{"formula": "antiperovskite InSc3N", "sg": "Pm-3m", "xc": "PET-OMAD-S (machine-learned potential)", "remark": "without LO-TO splitting", "highest zone-center phonon [cm-1]": 480}
{"formula": "RbO3Cl", "sg": "R3m", "xc": "DFT-PBEsol", "remark": "without LO-TO splitting", "highest zone-center phonon [cm-1]": 924}
{"formula": "CdHgS2", "sg": "R3m", "xc": "PET-OMAD-S (machine-learned potential)", "remark": "without LO-TO splitting", "highest zone-center phonon [cm-1]": 290}
{"formula": "Al2CuRh", "sg": "P4/mmm", "xc": "DFT-PBEsol", "remark": "without LO-TO splitting", "highest zone-center phonon [cm-1]": 372}
{"formula": "L12 PdCu3", "sg": "Pm-3m", "case": "+1.6% biaxial strain in the (001) plane", "xc": "CHGNet 0.3.0 (machine-learned potential)", "remark": "without LO-TO splitting", "highest zone-center phonon [cm-1]": 191}
{"formula": "W2N", "sg": "I41/amd", "xc": "PET-OMat-S (machine-learned potential)", "remark": "without LO-TO splitting", "highest zone-center phonon [cm-1]": 510}
{"formula": "AlBP2", "sg": "P-4m2", "case": "(110) in-plane biaxial strain of -2.25%", "xc": "DFT (LDA)", "remark": "without LO-TO splitting", "highest zone-center phonon [cm-1]": 694}
{"formula": "AlB2-type TaB2", "case": "pressure: 9 GPa", "xc": "DFT-PBE", "remark": "without LO-TO splitting", "highest zone-center phonon [cm-1]": 826}
{"formula": "Ta2HfC3", "sg": "P-3m1", "xc": "PET-OMat-S (machine-learned potential)", "remark": "without LO-TO splitting", "highest zone-center phonon [cm-1]": 632}
{"formula": "TiAl2", "sg": "Cmcm", "xc": "PET-OMAD-S (machine-learned potential)", "remark": "without LO-TO splitting", "highest zone-center phonon [cm-1]": 340}
{"formula": "ZnMgO2", "sg": "R-3m", "case": "uniaxially strained by +1.6% along [1-100], zero transverse strain", "xc": "PET-OMAD-S (machine-learned potential)", "remark": "without LO-TO splitting", "highest zone-center phonon [cm-1]": 522}
{"formula": "CsSnP", "sg": "P4/nmm", "xc": "DFT-PBEsol", "remark": "without LO-TO splitting", "highest zone-center phonon [cm-1]": 386}
{"formula": "Zn3CdO4", "sg": "Cm", "xc": "DFT-PBEsol", "remark": "without LO-TO splitting", "highest zone-center phonon [cm-1]": 530}
{"formula": "Sn2Cu3Ag3", "sg": "P-6m2", "xc": "MACE-MPA-0 (machine-learned potential)", "remark": "without LO-TO splitting", "highest zone-center phonon [cm-1]": 163}
{"formula": "Ga3Li", "sg": "Pm-3m", "xc": "DFT-PBEsol", "remark": "without LO-TO splitting", "highest zone-center phonon [cm-1]": 318}
{"formula": "white tin (Sn)", "case": "(001) in-plane biaxial strain of +1.6%", "experimental value": "unstrained Sn (beta-Sn, body-centred tetragonal, I41/amd): highest zone-centre phonon 125.1 cm⁻¹ (300 K, Raman scattering)", "xc": "WC", "remark": "without LO-TO splitting", "highest zone-center phonon [cm-1]": 116}
{"formula": "GaInPSb", "sg": "P4mm", "xc": "DFT-PBEsol", "remark": "without LO-TO splitting", "highest zone-center phonon [cm-1]": 287}
{"formula": "zinc-blende GaAs", "sg": "F-43m", "case": "+2.4% uniaxial strain along [110]", "experimental value": "unstrained GaAs (F-43m): highest zone-centre phonon 269 cm⁻¹ (far-infrared ellipsometry)", "xc": "bond-order (force field)", "remark": "without LO-TO splitting", "highest zone-center phonon [cm-1]": 302}
{"formula": "rock-salt NaCl", "sg": "Fm-3m", "experimental value": "NaCl (Fm-3m): highest zone-centre phonon 164 cm⁻¹ (film, far-infrared transmission)", "xc": "DFT-PBEsol", "remark": "without LO-TO splitting", "highest zone-center phonon [cm-1]": 167}
{"formula": "WMoN2", "sg": "P-6m2", "xc": "PET-OMat-S (machine-learned potential)", "remark": "without LO-TO splitting", "highest zone-center phonon [cm-1]": 505}
{"formula": "WMoGe2Si2", "sg": "P4mm", "xc": "DFT-PBEsol", "remark": "without LO-TO splitting", "highest zone-center phonon [cm-1]": 376}
{"formula": "rock-salt ZrN", "case": "-2.25% (001) biaxial strain, out-of-plane dimension fixed", "xc": "DFT-PBEsol", "remark": "without LO-TO splitting", "highest zone-center phonon [cm-1]": 567}
{"formula": "B2 CsCl", "experimental value": "CsCl (Pm-3m): highest zone-centre phonon 101 cm⁻¹ (film, far-infrared transmission)", "xc": "DFT-PBEsol", "remark": "without LO-TO splitting", "highest zone-center phonon [cm-1]": 93}
{"formula": "β-cristobalite SiO2", "sg": "I-42d", "case": "pressure: 8 GPa", "experimental value": "SiO2 (P42/mnm) at ambient pressure: highest zone-centre phonon 966.2 cm⁻¹ (Raman)", "xc": "DFT-PBEsol", "remark": "without LO-TO splitting", "highest zone-center phonon [cm-1]": 1043}
{"formula": "double perovskite YNaCs2Cl6", "experimental value": "highest zone-centre phonon 285 cm⁻¹ (Raman spectroscopy)", "xc": "DFT-PBEsol", "remark": "without LO-TO splitting", "highest zone-center phonon [cm-1]": 285}
{"formula": "Li2MoO4", "sg": "Fd-3m", "xc": "AM05", "remark": "without LO-TO splitting", "highest zone-center phonon [cm-1]": 892}
{"formula": "AgCu2Sb", "sg": "P-6m2", "xc": "PET-OMat-S (machine-learned potential)", "remark": "without LO-TO splitting", "highest zone-center phonon [cm-1]": 226}
{"formula": "alpha-Li2O", "case": "+1.5% shear deformation between [001] and [110]", "experimental value": "unstrained Li2O (antifluorite, Fm-3m): highest zone-centre phonon 520 cm⁻¹ (powder, Raman spectroscopy)", "xc": "PET-OMat-S (machine-learned potential)", "remark": "without LO-TO splitting", "highest zone-center phonon [cm-1]": 528}
{"formula": "alpha-LiAlO2", "sg": "R-3m", "xc": "rigid-ion Morse (force field)", "remark": "without LO-TO splitting", "highest zone-center phonon [cm-1]": 849}
{"formula": "B2 RuAl", "sg": "Pm-3m", "case": "+0.8% biaxial strain in the (001) plane", "xc": "DFT-PBEsol", "remark": "without LO-TO splitting", "highest zone-center phonon [cm-1]": 317}
{"formula": "HgBr2", "sg": "R-3m", "xc": "PBE+D3(BJ)", "remark": "without LO-TO splitting", "highest zone-center phonon [cm-1]": 136}
{"formula": "Al3GaN4", "sg": "P-4m2", "case": "uniaxial [001] strain of +1%", "xc": "PET-OMAD-S (machine-learned potential)", "remark": "without LO-TO splitting", "highest zone-center phonon [cm-1]": 804}